Pd3Pt2Co3 in P4mm, using the Co3Pt2Ni3 cell parameters
functional: PBEsol
density of electronic states g(E) within roughly 0.2 eV on either side of the Fermi level: 1.014 states/eV per atom
spin polarization P close to the Fermi level: -23.39 %
largest local spin magnetic moment μ_spin: 1.709 μB

CsMn2P2 in I4/mmm
functional: PBE
density of electronic states g(E) within roughly 0.2 eV on either side of the Fermi level: 0.648 states/eV per atom
spin polarization P close to the Fermi level: -64.40 %
largest local spin magnetic moment μ_spin: 1.762 μB
experiment: ordered moment 2.94 μB (for Mn, 3.5 K, neutron powder diffraction)

Zr2PbBaO6 in Cmcm
functional: MS2
remark: doubtful: it includes the strain energy of another functional's geometry
formation energy per atom: -3.07 eV atom⁻¹

Al2PAs in R3m, +1.2% biaxial strain in the (0001) plane
functional: PET-MAD-S 1.6 (machine-learned potential)
frequency of the lowest Γ-point optical mode (negative values denote imaginary frequencies): 90.43 cm-1

In5N2As3 in R3m, -0.8% uniaxial strain along [0001]
functional: LDA
density of electronic states g(E) within roughly 0.2 eV on either side of the Fermi level: 0.145 states/eV per atom

Nb2TaV3C6 in P-6, strained +1.2% in shear between [11-20] and [1-100]
functional: MACE-MPA-0 (machine-learned potential)
E_strained − E_unstrained: 0.242 meV atom⁻¹
shearing stress (τ): 0.555 GPa

rhombohedral BiBa2SbO6
functional: PBE+D3
formation energy per atom: -1.99 eV atom⁻¹

tetranickel nitride in Pm-3m, biaxial ε∥ = -0.5%, (110) plane
functional: PBEsol
volume per atom: 9.9 Å3/atom